{"compound": "VBr3", "system": "2D sheet, strained +1% along both in-plane axes", "method": "PBE+U", "largest spin moment on one atom [μB]": 2.135}
{"compound": "CdCoO2", "space_group": "Pbam", "method": "PBE+U", "largest spin moment on one atom [μB]": 2.610}
{"compound": "Sr4CoMoO8", "space_group": "Cmmm", "method": "PBE+U", "largest spin moment on one atom [μB]": 2.710}
{"compound": "MnFeV2O7", "space_group": "C2", "method": "HSE06", "largest spin moment on one atom [μB]": 4.073}
{"compound": "CoSbO4", "space_group": "I-4m2", "method": "PBEsol", "remark": "doubtful", "largest spin moment on one atom [μB]": 0.918}
{"compound": "SrCo3Sn4O12", "space_group": "Im-3", "method": "PBE+U", "largest spin moment on one atom [μB]": 2.700}
{"compound": "pyrophanite (MnTiO3)", "system": "(0001) in-plane biaxial strain of -4.5%", "expt.": "unstrained MnTiO3 (R-3): ordered moment 4.6 μB (for Mn, neutron diffraction)", "method": "PBE+U", "largest spin moment on one atom [μB]": 4.551}
{"compound": "Co3O4", "space_group": "Fd-3m", "expt.": "ordered moment 3.26 μB (spinel, powder, for Co, 4.2 K, neutron diffraction)", "method": "r2SCAN", "largest spin moment on one atom [μB]": 2.430}
{"compound": "Li2CuO2", "space_group": "Immm", "expt.": "ordered moment 0.92 μB (for Cu, very low temperature)", "method": "PBEsol+U", "largest spin moment on one atom [μB]": 0.605}
{"compound": "Na5CoSO2", "space_group": "P4/mmm", "system": "(001) in-plane biaxial strain of -1%", "method": "PBE", "largest spin moment on one atom [μB]": 1.759, "energy relative to the unstrained cell [meV/atom]": 0.947, "mean in-plane stress, positive in tension [GPa]": -0.718}
{"compound": "RbK2FeO3", "space_group": "C2/m", "method": "r2SCAN", "largest spin moment on one atom [μB]": 3.880}
{"compound": "HfNbTi2O8", "space_group": "Pm", "system": "+2.4% shear, axes [100] and [010]", "method": "PBE", "largest spin moment on one atom [μB]": 0.282, "energy relative to the unstrained cell [meV/atom]": 2.045, "shear stress [GPa]": 2.327}
{"compound": "AgCrTe2", "space_group": "R3m", "method": "PBEsol", "largest spin moment on one atom [μB]": 2.982}
{"compound": "MnNi3F8", "space_group": "P2/m", "method": "LDA+U", "largest spin moment on one atom [μB]": 4.627}
{"compound": "CoRh2O4", "space_group": "Fd-3m", "expt.": "ordered moment 3.11 μB (for Co, at 4 K, by neutron diffraction, on a powder)", "method": "mBJ", "largest spin moment on one atom [μB]": 2.744}
{"compound": "NaFeMnO4", "space_group": "Imma", "system": "+1.5% uniaxial strain along [001]", "method": "LAK", "largest spin moment on one atom [μB]": 4.116}
{"compound": "Sr3ScCoO6", "space_group": "R-3c", "method": "PBE+U", "largest spin moment on one atom [μB]": 0.000}
{"compound": "Zn2TiMnO6", "space_group": "P4/mmm", "method": "PBE+U", "largest spin moment on one atom [μB]": 3.080}
{"compound": "MnFeP2O8", "space_group": "Pmc21", "method": "r2SCAN", "largest spin moment on one atom [μB]": 4.170}
{"compound": "Mn2Co2N", "space_group": "Cmmm", "system": "+3% shear strain between [010] and [100]", "method": "PBE", "largest spin moment on one atom [μB]": 2.450}
{"compound": "Rb2Fe4Zn2O7", "space_group": "P42/mnm", "method": "r2SCAN", "largest spin moment on one atom [μB]": 3.530}
{"compound": "cubic perovskite KNiF3", "expt.": "ordered moment 1.9 μB (perovskite, for Ni, neutron diffraction)", "method": "PBEsol+U", "largest spin moment on one atom [μB]": 1.784}
{"compound": "RbMnSn3O8", "space_group": "Cm", "method": "PBE+U", "largest spin moment on one atom [μB]": 3.900}
{"compound": "K6MnTe4", "space_group": "P63mc", "system": "AFM, alternating (0001) planes", "method": "PBEsol", "largest spin moment on one atom [μB]": 4.143, "energy relative to the ferromagnetic start [meV per Mn atom]": -3.54}